1. Sr2Zn2GeSn [No. 187]: DFT-PBEsol (remark: doubtful) Drude ħω_p (rms average over x, y and z) 1.806 eV, unscreened plasma energy in the basal plane 2.098 eV, Drude plasma energy ħω_p along the c axis 0.992 eV
2. Sc2MoAl2Ga [C2/m], +5.4% shear strain between [010] and [100]: DFT-PBEsol density of states within about 0.2 eV of the Fermi energy 0.771 states/eV per atom, elastic strain energy 13.32 meV per atom, shear stress 4.514 GPa
3. Sr2MgAlIn2 [Cm], +2.25% uniaxial strain along [010], other dimensions held: PET-OMAD-S (machine-learned potential) elastic strain energy 2.784 meV per atom, uniaxial normal stress (compression negative) 1.550 GPa
4. Al2In2PSb3 [No. 115]: DFT-r2SCAN lattice constant a 4.387 Å, unit-cell edge length c 12.41 Å, theoretical density 4.726 g/cm^3, average nearest-neighbor distance 2.646 Å
5. Ti3TaC2N2 [No. 123]: GFN1-xTB (tight binding) incompressibility 270 GPa
6. InSc3Zn2O8 [No. 166], on the lattice of Zn2Al3InO8: DFT (LDA) calculated band gap E_g 3.16 eV
7. Sn2Zr3HfN2 [No. 156]: vdW-DF-cx (remark: doubtful: it includes the strain energy of another functional's geometry) heat of formation -1.36 eV atom⁻¹
8. HfZrPd4 [F-43m]: MACE-MPA-0 (machine-learned potential) atomic volume 17.4 A^3/atom
9. Lu3K3SeS5 [No. 157]: CAM-B3LYP incompressibility 46 GPa
10. BeGeSb2 [No. 122]: rMS-RPBEl atomic volume 25.9 A^3/atom
11. In2Ba3O6 [No. 139]: DFT-PBEsol min. optical phonon freq. at Γ (imag. as negative) 55.81 1/cm, ⟨ε_∞⟩ 4.788, n_avg (long-wavelength limit, mean over directions) 2.188
12. Ti2S [No. 164]: GFN1-xTB (tight binding) atomic volume 16.8 A^3/atom; vs experiment: Ti2S (Pnnm): volume 14.72 Å³/atom (diffraction)
13. WZnRa2O6 [No. 225]: DFT-HSE06 elastic constant C44 90.46 GPa, ν_H 0.339, longitudinal wave velocity of the polycrystalline aggregate 4.538 km s⁻¹, polycrystalline shear wave velocity 2.239 km s⁻¹, elastic-constant Debye temperature T_D 310.8 K
14. MgScCo4 [F-43m]: r²SCAN+rVV10 atomic volume 13.3 A^3/atom
15. AuCs4I2Cl [No. 10]: HISS calculated smallest direct gap 4.025 eV
16. ZrHfPt [P4/nmm], on the lattice of ZrTiPt: DFT-r2SCAN min. optical phonon freq. at Γ (imag. as negative) 84.83 1/cm
17. AlLuIn2Se6 [No. 146]: MACE-MPA-0+D3(BJ) (machine-learned potential) heat of formation -0.89 eV atom⁻¹
18. AuHfTi [No. 164]: PET-OMAD-S (machine-learned potential) elastic constant C11 172.5 GPa, elastic constant C12 106.7 GPa, elastic constant C13 90.64 GPa, elastic constant C33 258.6 GPa, elastic constant C44 25.38 GPa
19. Si3Sb4 [No. 227]: DFT (LDA) heat of formation 0.38 eV atom⁻¹
20. IrRuMgGe [No. 216]: PET-OMat-S (machine-learned potential) G_H 83.48 GPa, isotropic Young's modulus in the Voigt–Reuss–Hill (VRH) scheme 218.0 GPa, elastic constant C11 310.5 GPa, elastic constant C12 125.6 GPa, elastic constant C44 77.98 GPa, ν_H 0.306
21. ZrHfCa2P4 [No. 10], on the lattice of Sr2HfZrP4: DFT-r2SCAN calculated band gap E_g 0.00 eV
22. Ti2Pt2GaSb [I-42d]: DFT-PBEsol atomic volume 18.5 A^3/atom
23. YNaO2 [No. 194], -1% uniaxial strain along [11-20]: DFT-PBEsol static relative permittivity 14.7
24. Al2Cr7 [No. 164]: DFT-r2SCAN elastic constant C33 428.0 GPa, elastic constant C44 98.16 GPa, ν_H 0.293, longitudinal wave velocity of the polycrystalline aggregate 7.573 km s⁻¹, polycrystalline shear wave velocity 4.097 km s⁻¹, elastic-constant Debye temperature T_D 595.6 K
25. GaAcLi2Se3S [No. 8]: DFT-r2SCAN atomic volume 23.3 A^3/atom
26. CdMgGe2P3As [No. 1], +3% uniaxial strain along [010]: DFT-PBEsol elastic strain energy 4.097 meV per atom, uniaxial normal stress (compression negative) 1.993 GPa
27. Ga3Co2Ru [No. 123]: PET-OMat-S (machine-learned potential) heat of formation -0.26 eV atom⁻¹
28. Pt2TaS3TeSe2 [No. 8]: mBEEF (remark: doubtful: it includes the strain energy of another functional's geometry) heat of formation -0.49 eV atom⁻¹
29. Mg2Ba3As4 [No. 12]: DFT (LDA) atomic volume 28.2 A^3/atom
30. ZnScY2 [No. 99]: r²SCAN+SOC density of states within about 0.2 eV of the Fermi energy 1.103 states/eV per atom, average band velocity magnitude at E_F 2.095 10⁵ m/s
31. Y4SbS3 [No. 139]: DFT-r2SCAN ρ_ph(300 K) in the ab plane 38.80 μΩ cm, phonon-limited electrical resistivity ρ_c at 300 K 44.62 μΩ cm, electron-phonon mass enhancement parameter λ 0.698, mean free path l_e of conduction electrons at 300 K 3.607 nm
32. SnNi8 [No. 139]: PET-OMat-S (machine-learned potential) (remark: without LO-TO splitting) highest phonon wavenumber at q = 0 (without LO–TO splitting) 266 1/cm